- monoclinic TiSiO4 (space group C2): SevenNet-0 (machine-learned potential) average volume per atom 21 Å^3/atom
- trigonal Cu2Ru4Ta3Ti3 (space group P-3m1): PET-OMAD-S (machine-learned potential) average volume per atom 15 Å^3/atom
- 3R-MoS2 (space group R3m), -1% biaxial strain parallel to (0001): PBE+D3(BJ) average volume per atom 17 Å^3/atom [expt.: unstrained MoS2 (R3m): volume = 17.61 Å³/atom (diffraction)]
- TiCo (space group R-3m): PBE average volume per atom 14 Å^3/atom